## CdPd2Ti (P4/mmm, tetragonal)
DFT (PBEsol) results
average volume per atom: 16 Å³/atom

## ClSbSe (Cmc21, orthorhombic)
r²SCAN+D3(BJ) results
average volume per atom: 28 Å³/atom

## 4H-SZn
WC results
average volume per atom: 19 Å³/atom
observed: volume 19.81 Å³/atom (4-layer polytype, diffraction)

## Be3S3SeZn (R3m, rhombohedral)
DFT-LDA results
average volume per atom: 16 Å³/atom

## AlCNbZr (P-6m2, hexagonal)
r²SCAN+SOC results
average volume per atom: 16 Å³/atom

## Li2MgSe4Si (I-4, tetragonal)
DFT-LDA results
average volume per atom: 23 Å³/atom

## PPdRu (F-43m, cubic)
hybrid DFT (HSE06) results
average volume per atom: 14 Å³/atom

## Hf2Na2O5 (C2/m, monoclinic), +1.5% uniaxial strain along [100]
SOGGA results
average volume per atom: 16 Å³/atom

## Sr2CaWO6 (C2/m)
DFT (r2SCAN) results
average volume per atom: 14 Å³/atom
observed: Sr2CaWO6 (P21/c): volume 13.84 Å³/atom (293 K, diffraction)

## CrTa2Ti (P4/mmm, tetragonal)
DFT (PBEsol) results
average volume per atom: 16 Å³/atom

## BaZnO2 (R-3m), at 1 GPa
DFT (PBEsol) results
average volume per atom: 21 Å³/atom
observed: BaZnO2 (P3121) at ambient pressure: volume 17.00 Å³/atom (diffraction)

## Cr3FeMo2 (R-3m, rhombohedral), -1.5% uniaxial strain along [11-20]
PET-OMat-S (machine-learned potential) results
average volume per atom: 13 Å³/atom

## O3SbSc (C2/m, monoclinic)
DFT (r2SCAN) results
average volume per atom: 14 Å³/atom

## Ge4NbTi4Zr3 (Amm2, orthorhombic)
HISS results
average volume per atom: 17 Å³/atom

## AgGaSe2 (P-4m2, tetragonal)
GAM results
average volume per atom: 27 Å³/atom
observed: AgGaSe2 (I-42d): volume 24.42 Å³/atom (diffraction)

## CuRuW2 (Cmmm, orthorhombic)
SOGGA11 results
average volume per atom: 15 Å³/atom

## AuSiSr (P63/mmc, hexagonal)
r²SCAN-L results
average volume per atom: 25 Å³/atom

## ferroelectric orthorhombic O2Zr
DFT (PBEsol) results
average volume per atom: 11 Å³/atom
observed: volume 11.28 Å³/atom (diffraction)

## Cl3Sn (C2/m, monoclinic)
rVV10 results
average volume per atom: 33 Å³/atom

## VMnGa (I4mm)
DFT (PBEsol) results
average volume per atom: 12 Å³/atom

## OPb (Fm-3m, cubic)
DFT (r2SCAN) results
average volume per atom: 18 Å³/atom
observed: OPb (P4/nmm): volume 19.65 Å³/atom (30 K, diffraction)

## Cl6IrKRb2 (I4/m, tetragonal)
DFT (PBEsol) results
average volume per atom: 28 Å³/atom

## InGaAl2Sb4 (P-4m2)
PBEsol+D3 results
average volume per atom: 30 Å³/atom

## 2H-MoTe2 (P63/mmc, hexagonal), -2% biaxial strain in the (0001) plane
rev-vdW-DF2 results
average volume per atom: 25 Å³/atom
observed: unstrained MoTe2 (P63/mmc): volume 24.96 Å³/atom (diffraction)